Formula  Space group  System  Theory  Remark  Result  lab value
CaCu2O3  Cmmm  -  MACE-MPA-0 (machine-learned potential)  -  Hill-averaged shear modulus G_H 45.68 GPa; VRH-averaged elastic modulus E 119.2 GPa; Voigt-Reuss-Hill Poisson ratio ν_VRH 0.305; polycrystalline longitudinal sound velocity 5.774 km s⁻¹; polycrystalline transverse sound velocity 3.060 km s⁻¹; θ_D from the mean sound velocity 442.2 K  -
ordered Hg0.25Cd0.75Te  I-42m  -  r²SCAN  -  calculated E_g^dir 0.720 eV  Hg0.25Cd0.75Te (alloy, F-43m): optical gap 1.03 eV (film, electrodeposited, annealed at 300 C, optical absorption)
AlAsInSb  P2221  -  GAM  -  E_f 0.13 eV/atom  -
Mg4NiRh  Cmmm  -2% biaxial strain in the (010) plane  GGA-PBEsol  without LO-TO splitting  maximum zone-center phonon frequency (no LO-TO splitting) 320 cm⁻¹  -
AsB4P3  Cm  -  GGA-PBEsol  -  harmonic average of the effective mass of holes over crystal directions 0.348 mₑ; Hill-averaged shear modulus G_H 153.8 GPa; VRH-averaged elastic modulus E 350.7 GPa; largest normal-mode wavenumber at the simulation cell's Brillouin-zone center 784.4 cm⁻¹; formation energy referenced to the P63mc phases of BP and BAs 13.19 meV/atom; Voigt-Reuss-Hill Poisson ratio ν_VRH 0.140  -
HgMg2Te5Zn2  R3m  -  PET-OMat-S (machine-learned potential)  -  Hill-averaged shear modulus G_H 14.65 GPa; VRH-averaged elastic modulus E 38.77 GPa; C11 56.39 GPa; C12 28.20 GPa; C13 23.11 GPa; C33 67.92 GPa  -
AgCoS2  C2/m  -  GGA-PBEsol  doubtful: it relaxed to a cell whose proportions differ from the given one's by over 8%  E_f -0.39 eV/atom  -
AsB4N3  P3m1  +2.4% biaxial strain in (0001), no Poisson relaxation  r²SCAN  -  density of states within about 0.2 eV of the Fermi energy 0.109 states/eV per atom; total energy per atom referenced to zero strain 11.60 meV/atom; average of the two in-plane principal stresses (tension taken as positive) 10.47 GPa  -
Pb2Pt  Fm-3m  same cell size and shape as PtIn2  PET-MAD-S 1.6 (machine-learned potential)  -  lowest q = 0 optical phonon frequency ν_opt (minus sign if imaginary) 133.9 cm⁻¹  -
CsO2Sb  C2/c  -  PET-OMAD-S (machine-learned potential)  -  volume per atom 23.6 Å³/atom  -
Ag2CuMg  I4/mmm  +2.4% biaxial strain in (110), no Poisson relaxation  r²SCAN  without LO-TO splitting  maximum zone-center phonon frequency (no LO-TO splitting) 240 cm⁻¹  -
SrCaO4  C2  +1.5% biaxial strain in the (001) plane  HSE  -  calculated E_gap 5.14 eV  -
CdHgSeTe  Pm  uniaxial strain ∥ [001]: -1.6%  r²SCAN  -  maximum first-shell bond length around selenium 2.721 Å; mean strain normal to the load axis 0.564 %  -
BaLuO6I  P312  -  PBEsol+D3(BJ)  -  E_f -1.97 eV/atom  -
fct CoPt  -  uniaxially strained by +2% along [001], zero transverse strain  LDA+SOC  -  density of states within about 0.2 eV of the Fermi energy 1.252 states/eV per atom; maximum local spin moment 1.762 μB; largest orbital moment magnitude on any atom 0.094 μB  CoPt (P4/mmm): ordered moment 1.7 μB (for Co, on a powder)
HgZn3Se2Te2  R3m  +1% uniaxial strain along [1-100]  PBEsol+D3  -  volume per atom 26.6 Å³/atom  -
ordered GaAs0.8Sb0.2  R3m  pressure: 3 GPa  GGA-PBEsol  -  lowest q = 0 optical phonon frequency ν_opt (minus sign if imaginary) 35.55 cm⁻¹  -
CoZr2  I4/mmm  -  r²SCAN  -  lowest q = 0 optical phonon frequency ν_opt (minus sign if imaginary) 143.9 cm⁻¹  -
Al3B2P5  Imm2  -  MS1  -  volume per atom 16.7 Å³/atom  -
Pt4Cu3  R3  -  LDA  -  calculated E_gap 0.00 eV  -
Rb3SeTaTe3  R3m  -  N12  -  harmonic average of the effective mass of holes over crystal directions 0.891 mₑ  -
CdF6Th  Fm-3m  -  HISS  -  lowest q = 0 optical phonon frequency ν_opt (minus sign if imaginary) 27.35 cm⁻¹  -
GeSe4Zn2  I-42m  -  GGA-PBEsol  -  largest normal-mode wavenumber at the simulation cell's Brillouin-zone center 272.3 cm⁻¹  -
AgCMnSc2  P4/mmm  uniaxial strain ∥ [001]: +1%  MACE-MPA-0 (machine-learned potential)  -  largest normal-mode wavenumber at the simulation cell's Brillouin-zone center 566.1 cm⁻¹; total energy per atom referenced to zero strain 0.529 meV/atom; uniaxial stress σ (positive in tension) 1.039 GPa  -
AlCdPSe  R3m  -  GGA-PBEsol  -  calculated E_gap 1.40 eV  -
AlBCu2S4  I-4  -  SevenNet-0 (machine-learned potential)  -  volume per atom 16.4 Å³/atom  -
AuSiAs  R3m  +1.5% uniaxial strain along [11-20]  r²SCAN+SOC  -  volume per atom 22.8 Å³/atom  -
2H-silicon  -  uniaxial strain ∥ [0001]: +0.5%  GGA-PBEsol  -  calculated E_gap 0.32 eV  unstrained Si (4-layer polytype, P63/mmc): band gap 1.2 eV (optical transmission)
N2RbV  Fd-3m  -  SCAN  -  volume per atom 17.6 Å³/atom  -
Cs2F4Zn  I4/mmm  -  r²SCAN  -  volume per atom 18.9 Å³/atom  -
BaMg2Si2  I4/mmm  -  HSE  -  density of states within about 0.2 eV of the Fermi energy 0.126 states/eV per atom  -
potassium lanthanum sulfide (KLaS2)  R-3m  uniaxial strain ∥ [1-100]: +3%  PET-OMat-S (machine-learned potential)  -  volume per atom 29.9 Å³/atom  unstrained KLaS2 (R-3m): volume 28.79 Å³/atom (300 K, diffraction)